Calculated properties

Formula	Symmetry	Case	Theory	Calculated band gap [eV]	experiment
tetragonal Cu$_5$Al$_2$	I4/mmm	under an applied pressure of 2.5 GPa	DFT-HSE06	0.00	-
Bi2O2Te	I4/mmm	+0.8% biaxial strain in the (100) plane	DFT-PBEsol	0.00	-
cubic HfRuRhIn	F-43m	-	LAK	0.00	-
orthorhombic LaNiO$_3$	Imma	-	EV93	0.00	LaNiO3 (phase not stated): band gap 0 eV (metallic, no gap)
cubic YAuPd$_4$	F-43m	-	HISS	0.00	-
triclinic C$_4$H$_4$GaI$_3$N$_2$	P-1	-0.8% equibiaxial strain in (001)	r²SCAN+D3(BJ)	2.50	-
tetragonal tantalum arsenide (TaAs)	I4$_1$md	+2% axial strain in the [100] direction	DFT-HSE06	0.00	-
CdSnSeTe	-	sheet	DFT-PBEsol	0.19	-
Ba2BiNbO6	C2/m	-	DFT-HSE06	3.04	Ba2BiNbO6 (double perovskite, R-3): band gap 2.8 eV (film, 300 K, UV-vis-NIR absorption)
triclinic In$_{12}$C$_2$P$_3$N	P1	+1.2% equibiaxial strain in (001)	DFT-PBEsol	0.00	-
trigonal InAl$_3$N$_2$P$_2$	P3m1	-	HSE12s	0.40	-
Cs2Rb2Ag2PAs	Pm	-	DFT-HSE06	1.73	-
monoclinic Sc$_2$Ge$_2$S$_7$	C2/m	-	DFT-r2SCAN	0.85	-
tetragonal cadmium metaborate (CdB$_2$O$_4$)	I4/m	-3.6% axial strain along [001] at fixed cross-section	DFT-HSE06	4.22	-
Mn4SnC2As	P-6m2	on the lattice of Mn4GeC2As	HSEsol	0.00	-
orthorhombic carbon diselenide (CSe$_2$)	Pbcn	-	GAM	1.95	-
orthorhombic LuTa$_3$O$_9$	Pnma	-	TASK	3.74	-
triclinic CaAuF$_5$	P-1	-	PBE0+SOC	5.49	-
rhombohedral NaSmSe$_2$	R-3m	-	mBEEF	0.00	-
hexagonal xenon (Xe)	P6$_3$/mmc	under an applied pressure of 6 GPa	GLLB-SC	9.64	Xe (solid, Fm-3m) at ambient pressure: band gap 9.3 eV (55 K)
orthorhombic CsMg$_3$ZnPAs$_2$	Pmm2	-1.5% equibiaxial strain in (010)	SCAN0	2.48	-
orthorhombic AuCu$_2$GeTe$_4$	Fmm2	-	TASK	0.00	-
orthorhombic AgCNS	-	+2% axial strain in the [001] direction	rSCAN	2.71	AgCNS (C2/c): band gap 3.4 eV (powder, nanostructure, diffuse reflectance)
orthorhombic Rb$_4$Mg$_2$SnSi	Amm2	-	PBE0-1/3	1.34	-
trigonal silicon diselenide (SiSe$_2$)	P-3m1	-	r²SCAN+D3(BJ)	0.73	SiSe2 (phase not stated): band gap 2.4 eV
trigonal Mg$_4$PbSiO$_8$	P3m1	-	rMS-RPBEl	2.14	-
tetragonal In$_2$NP	P4/nmm	under an applied pressure of 2 GPa	vdW-DF	0.00	-
monoclinic Ta$_6$CoC$_3$S$_6$	C2/m	-	DFT-r2SCAN	0.00	-
Ge$_2$SeTe	-	2D slab, uniaxially strained by +1.5% along a shortest lattice vector	evGW0@r²SCAN	1.02	-
tetragonal hafnium diselenide (HfSe$_2$)	P4$_2$/nmc	-	DFT-HSE06	0.80	HfSe2 (P-3m1): band gap 1.1 eV
BaCa2NP	P4/mmm	at 6 GPa	TPSS	0.00	-
Al2PAs	R-3m	-	DFT-HSE06	0.95	-